| Crystal | Space group | Case | Method | Remark | Result | lab value |
|---|---|---|---|---|---|---|
| MnAsS4 | C2/m | spins 120° spiral | HSE | - | net magnetic moment 0.0 μB per atom | - |
| Ca₂CrO₄ | I4/mmm | spins alternating (001) planes | GGA-PBEsol | - | volume 11 Å³ per atom | - |
| CaIn₂Te₄ | I422 | -4.5% biaxial strain in the (001) plane | TASK | - | theoretical smallest direct gap 1.439 eV | - |
| BeCd₄Te₅ | I4̄ | - | HSE | - | theoretical smallest direct gap 2.032 eV | - |
| HfCr2TiN2 | Pm | - | GGA-PBEsol | - | volume 11 Å³ per atom | - |
| arsenic(II) sulfide | P6₃/mmc | - | r2SCAN+D3(BJ) | - | formation energy 0.3 eV per atom | AsS (realgar (α), P21/c): formation enthalpy = -34.5 kJ/mol (298 K) |
| C₆H₁₀N₂₂O₄ | P1̄ | at 3 GPa | DFT-LDA | - | theoretical smallest direct gap 2.396 eV | - |
| Ta₂Ir | I4/mmm | -1% uniaxial strain along [001] | GGA-PBEsol | - | volume 16 Å³ per atom | - |
| LiIr₂NaO₆ | R3 | - | mBEEF | - | formation energy -1.1 eV per atom | - |
| Sr2TiBiS6 | R-3 | - | AM05 | - | density of states within about 0.2 eV of the Fermi level 0.583 states/eV per atom | - |
| NbMo2Se4Te2 | P3m1 | - | HSE06+D3(BJ) | - | theoretical band gap 0.0 eV | - |
| MgHg₂WN₄ | I4̄2m | - | HSE | - | theoretical smallest direct gap 2.036 eV | - |
| HfZrSbAs | P3̄m1 | - | DFT-LDA | - | theoretical band gap 0.0 eV | - |
| Ru₂As₃Bi | Pm | - | vdW-DF3-opt2 | - | formation energy -0.2 eV per atom | - |
| ZrIrSb | P6̄2m | - | HSE | - | formation energy -0.9 eV per atom | - |
| K₂BaIrO₄ | I4̄m2 | +2% biaxial strain in the (001) plane, other dimensions held | optB88-vdW | - | net magnetic moment 0.0 μB per atom | - |
| LaCr₄Se₈ | R3̄m | spins alternating (10-10) planes | HSE | - | theoretical band gap 0.0 eV | - |
| RuRh3Al4 | P4/mmm | - | DFT-LDA | - | elastic constant C33 402.9 GPa; elastic constant C44 126.8 GPa; Poisson's ratio (Hill average) 0.263; longitudinal speed of sound in a polycrystal 6.910 km/s; transverse speed of sound in a polycrystal 3.921 km/s; elastic Debye temperature 555.0 K | - |
| chalcopyrite AgAlS2 | I-42d | +2% biaxial strain in the (100) plane, other dimensions held | AM05 | - | theoretical band gap 1.8 eV | unstrained AgAlS2 (I-42d): band gap = 3.13 eV (single crystal, room-temperature gap) |
| LaPt₂Ga₂ | P4/nmm | - | HSEsol | - | density of states within about 0.2 eV of the Fermi level 0.482 states/eV per atom | - |
| Ti₅Ru₃ | P4/mmm | - | GGA-PBEsol | - | bulk modulus 192 GPa | - |
| RaAgSH | P4/nmm | - | r²SCAN | - | hole mass (harmonic mean over directions) 0.900 m_e; shear modulus (Hill average) 22.30 GPa; Young's modulus (Hill average) 57.50 GPa; elastic constant C11 84.83 GPa; elastic constant C12 23.31 GPa | - |
| fct PtFe | - | - | GGA-PBEsol | not the ground state | density of states within about 0.4 eV of the Fermi level 1.184 states/eV per atom; largest spin moment on one atom 2.817 μB; magnetocrystalline anisotropy (positive for an easy axis) -1.565 meV/atom; magnetocrystalline anisotropy per volume (positive for an easy axis) -18.83 MJ/m³; orbital moment of the most magnetic element 0.072 μB | ordered moment = 2.8 μB (for Fe, by neutron diffraction, on a bulk sample); PtFe (L1_0, P4/mmm): magnetic anisotropy constant = 7 MJ/m³ (K1) |
| Hf₃NbC₃N | Amm2 | - | AM05 | - | density of states within about 0.2 eV of the Fermi level 0.272 states/eV per atom | - |